First-principles data

[HSE06@PBE] ZnSnAsP (space group Cc): calculated smallest direct gap = 1.022 eV
[PET-OMat-S (machine-learned potential)] Mg2In4SbAs (space group Cc): formation energy = -0.10 eV per atom
[GGA-PBE] In (space group Im-3m): lattice constant a = 3.816 Å, density = 6.863 g/cm³, mean distance to the nearest neighbour = 3.305 Å, mean distance from In to its 8 nearest neighbours = 3.305 Å [experiment: In (A6, I4/mmm): density 7.31 g/cm³ (298 K)]
[rigid-ion Morse (force field)] SnGeSi2O8 (space group P-1): shear modulus (Hill average) = 137.9 GPa, Young's modulus (Hill average) = 354.2 GPa, highest zone-centre vibration of the computed cell = 971.2 cm⁻¹, energy of mixing from GeSiO4 and SnSiO4 in the P21/c structure = 11.54 meV/atom, Poisson's ratio (Hill average) = 0.284, longitudinal speed of sound in a polycrystal = 9.126 km/s
[GGA-PBE] tetragonal STO (space group I4/mcm), (1 0 0)-oriented surface, t_film = 8.3 Å: ionization potential = 6.07 eV [experiment: SrTiO3 (cubic perovskite, Pm-3m): ionisation energy 7.5 eV ((001) face, photoelectron spectroscopy)]
[r²SCAN] InAlS3 (space group R3c) (remark: doubtful: it includes the strain energy of another functional's geometry): formation energy = -0.95 eV per atom
[HSEsol] theta-aluminum oxide, (1 0 0)-oriented surface, t_film = 17.4 Å: calculated band gap = 5.95 eV [experiment: bulk Al2O3 (θ, C2/m): band gap 7.4 eV]
[GGA-PBE] SnSi2C3 (space group Imm2), substitutional P impurity at the C site (4-fold site), site fraction 1/15: substitution energy = 1.55 eV
[HSE06@PBE] Ga3Al2P4As (space group Cm), (010) surface, 5.8 Å film: calculated band gap = 1.07 eV
[GGA-PBEsol] TiTa (space group Cmmm): volume = 17.1 Å³ per atom
[GGA-PBE] technetium, (0001) surface slab, about 9 Å thick, with tungsten in place of the outermost technetium: work function = 5.21 eV
[HSE06@PBE] ordered AlP0.5Sb0.5 (space group R3m): calculated widest gap near the Fermi level = 1.074 eV, calculated gap between filled and empty levels = 1.074 eV
[HSE06] GaGeTe (space group R-3m), sheet, 1 layer: calculated band gap = 1.58 eV
[r²SCAN] Cu2SnS3 (space group Cc), Zn substituting for Cu (site 1 of 2), 8.33% Zn: lattice constant a = 6.652 Å, lattice constant b = 11.52 Å, lattice constant c = 6.726 Å, mean distance from the doped site to its 4 nearest neighbours = 2.353 Å, change in volume per atom = 1.342 %
[GGA-PBE] FePt3 (space group Pmmm): net magnetic moment = 0.96 μB per atom [experiment: FePt3 (disordered, Fm-3m): saturation moment per atom 1 μB (disordered by plastic deformation, 24.9 at.% Fe)]
[MACE-MPA-0 (machine-learned potential)] Zr2O2STe (space group P21): bulk modulus = 113 GPa